We ran HSEsol+SOC on SrPt3Tl2 (space group P6/mmm) and found that its cell volume per atom is 20.9 A^3/atom. When CsNaSe (space group P-6m2) is calculated with MS-B86bl, the cell volume per atom is 38.5 A^3/atom. As measured, CsNaSe (P4/nmm) has a volume of 33.56 Å³/atom (diffraction). We ran optB88-vdW on AlGaPN (space group I-4m2) and found that its cell volume per atom is 13.3 A^3/atom. We ran PET-OMAD-S (machine-learned potential) on InAl7N5AsP2 (space group Pm) (+1% uniaxial strain along [010]) and found that its cell volume per atom is 14.5 A^3/atom. We ran DFT (r2SCAN) on HfPd5 (space group Cmmm) and found that its cell volume per atom is 15.6 A^3/atom. We ran hybrid DFT (HSE06) on Ir2PbGe (space group P-6m2) and found that its cell volume per atom is 18.4 A^3/atom. We ran DFT-LDA on LaYGa2 (space group Amm2) and found that its cell volume per atom is 24.3 A^3/atom. We ran hybrid DFT (HSE06) on Ag2HgSnS4 (space group I-42m) (+1% [001] uniaxial strain) and found that its cell volume per atom is 25.0 A^3/atom. We ran hybrid DFT (HSE06) on BeAg2SnTe4 (space group I-42m) and found that its cell volume per atom is 30.3 A^3/atom. When D019 WCo3 is calculated with hybrid DFT (HSE06) (remark: doubtful), the cell volume per atom is 11.5 A^3/atom. In experiments on WCo3 (P63/mmc), the volume is 11.69 Å³/atom (diffraction). We ran HISS on ordered Mg1.25Cd0.75C (space group P-43m) and found that its cell volume per atom is 14.1 A^3/atom. When ZnIn6SiN8 (space group P-42m) is calculated with DFT (r2SCAN), the cell volume per atom is 14.2 A^3/atom. We ran hybrid DFT (HSE06) on Rb3K2AgBi2 (space group R-3m) and found that its cell volume per atom is 42.1 A^3/atom. We ran PET-OMAD-S (machine-learned potential) on Zr4CN (space group Cmmm) (-1% biaxial strain in the (010) plane) and found that its cell volume per atom is 15.9 A^3/atom. We ran DFT (PBEsol) on ordered In0.5Ga0.375Al0.125Sb (space group P-4m2) and found that its cell volume per atom is 31.6 A^3/atom. We ran MS2 on CdSO4 (space group I-4) and found that its cell volume per atom is 17.5 A^3/atom. Experimentally, CdSO4 (Pmn21) has a volume of 12.12 Å³/atom (diffraction). We ran SevenNet-l3i5 (machine-learned potential) on TaNi2B2 (space group I4/mmm) and found that its cell volume per atom is 9.8 A^3/atom. We ran hybrid DFT (HSE06) on K2YBiS4 (space group P2/m) and found that its cell volume per atom is 26.6 A^3/atom. We ran DFT (r2SCAN) on Y2CoPtB (space group P4/mmm) (+1.5% biaxial strain parallel to (110)) and found that its cell volume per atom is 18.7 A^3/atom. When Nb2TiSnS8 (space group P-1) is calculated with r2SCAN+D3(BJ), the cell volume per atom is 20.7 A^3/atom. We ran DFT-LDA on Sn2TiS3Se3 (space group P3m1) and found that its cell volume per atom is 22.0 A^3/atom. We ran DFT-LDA on CaO2 (space group Immm) (-0.75% biaxial strain parallel to (100)) and found that its cell volume per atom is 11.9 A^3/atom. We ran DFT (PBEsol) on Sr2IrAuC (space group P4/mmm) and found that its cell volume per atom is 22.4 A^3/atom. When ordered Cd0.25Hg0.75S0.75Te0.25 (space group Pmn21) is calculated with r2SCAN+SOC, the cell volume per atom is 27.8 A^3/atom. When chalcopyrite ZnGeP2 is calculated with SCAN, the cell volume per atom is 19.9 A^3/atom. In the lab, it shows a volume of 20.05 Å³/atom (diffraction). When CuPdNi2 (space group P2/m) is calculated with MACE-MPA-0 (machine-learned potential), the cell volume per atom is 12.4 A^3/atom. When KRb3Sr4Bi3As (space group I4mm) is calculated with r2SCAN+SOC, the cell volume per atom is 45.6 A^3/atom. When CdGa4Bi4Te (space group R3m) is calculated with hybrid DFT (HSE06), the cell volume per atom is 32.7 A^3/atom. We ran SCAN on AgAlTeSe (space group I212121) and found that its cell volume per atom is 27.3 A^3/atom. We ran DFT (r2SCAN) on InAl2NAs2 (space group Cm) (at 8 gigapascals) and found that its cell volume per atom is 17.9 A^3/atom. We ran mBEEF on Cu2NiAl3 (space group P4/mmm) and found that its cell volume per atom is 12.4 A^3/atom. When As2SSe2 (space group R-3m) (-0.75% biaxial strain in the (0001) plane) is calculated with SevenNet-l3i5+D3(BJ) (machine-learned potential), the cell volume per atom is 20.5 A^3/atom.